Calculated properties

## WGe2 (space group I4/mmm), +1.5% uniaxial strain along [100], other dimensions held
r2SCAN+SOC results
computed band gap: 0.00 eV

## YZnGa (space group P63mc), at 4 GPa
HSE06 results
computed band gap: 0.00 eV

## NbRu7 (space group P-6m2)
BEEF-vdW results
computed band gap: 0.00 eV

## monoclinic H2CdO2, +2% biaxial strain in the (001) plane
revPBE0 results
computed band gap: 4.27 eV
measured: H2CdO2 (P-3m1): band gap = 4.45 eV (nanostructure, 40 nm, optical absorption)

## Ba2ZrPbO6 (space group I4/m)
DD-PBE0 results
computed band gap: 4.08 eV

## Ca2PI (space group P-3m1)
WC results
computed band gap: 1.36 eV

## ZrVBr6 (space group P-31m)
HSE06+D3(BJ) results
computed band gap: 2.38 eV

## AsSeCl (space group P3m1), at 1 GPa
r2SCAN+D3(BJ) results
computed band gap: 1.27 eV

## ZnAl2ZrN4 (space group Pm)
QSGW results
computed band gap: 4.44 eV

## Li3BaSr2P3 (space group R32)
DD-RSH-CAM results
computed band gap: 1.69 eV

## Ta3Ag (space group Pm-3n)
TM results
computed band gap: 0.00 eV

## Sr3PbO4 (space group Amm2)
HISS results
computed band gap: 3.02 eV

## AgAuIn2Bi2 (space group F222)
MS0 results
computed band gap: 0.00 eV

## SrSO4 (space group I41/amd)
HSEsol results
computed band gap: 7.54 eV

## hexagonal WSi2 (space group P6222), +1% uniaxial strain along [1-100]
sX-LDA results
computed band gap: 0.22 eV
measured: WSi2 (hexagonal, P6222): band gap = 0.4 eV (film, thermal gap from intrinsic region above 800 K, metastable phase, sheet resistivity vs temperature)

## AlLaPt (space group P4/nmm)
r2SCAN+SOC results
computed band gap: 0.00 eV

## KMgBi (space group P4/nmm)
QSGW results
computed band gap: 1.28 eV
measured: band gap = 0.02 eV (single crystal, 5.2 K, scanning tunnelling spectroscopy)

## Rh2In2Sn (space group P-3m1), -1.5% biaxial strain in the (0001) plane
PBEsol results
computed band gap: 0.00 eV

## ordered Cd0.25Zn0.75Se0.75Te0.25 (space group P3m1)
HISS results
computed band gap: 1.08 eV

## IrRhCuGa (space group F-43m)
PBEsol results
computed band gap: 0.00 eV

## PNO2F6 (space group Cmmm), at 2 GPa
LDA results
computed band gap: 3.08 eV

## TiNb3Al4 (space group Pm)
HSE06 results
computed band gap: 0.00 eV

## AgNaSn2Cl6 (space group R3)
PBEsol results
computed band gap: 2.82 eV

## SbTeS2 (space group P1), on the lattice of AsTeS2
rVV10 results
computed band gap: 0.47 eV

## Cu2InGaTe4 (space group I-4), +2.25% biaxial strain in the (110) plane, other dimensions held
r2SCAN results
computed band gap: 0.35 eV
measured: Cu2InGaTe4 (alloy, I-42d): band gap = 1.27 eV (film, optical absorption)

## HgO (space group P3221)
DD-RSH-CAM results
computed band gap: 2.60 eV
measured: HgO (Pnma): band gap = 2.2 eV (at an unstated temperature)

## Sn2S3Se (space group P-1), +1.6% biaxial strain in the (100) plane, other dimensions held
HSE06+D3(BJ) results
computed band gap: 1.44 eV

## Sb2S2Se (space group R-3m), at 4.5 GPa
rVV10 results
remark: doubtful: the gap is so narrow that the bands may be crossed or inverted
computed band gap: 0.02 eV
measured: Sb2S2Se (alloy, Pnma): band gap = 1.42 eV (film, optical transmission)

## CaSc2ZrO6 (space group R3), at 2.5 GPa
HSE06 results
computed band gap: 6.12 eV

## SrGeAs2O8 (space group C2/m)
CAM-B3LYP results
computed band gap: 8.19 eV

## ordered Sn0.5Si0.5O2 (space group I-4), at 5 GPa
PBEsol+D3(BJ) results
remark: doubtful: it relaxed to a cell whose proportions differ from the given one's by over 8%
computed band gap: 2.68 eV

## YScAs (space group P4/nmm)
optB88-vdW results
computed band gap: 0.00 eV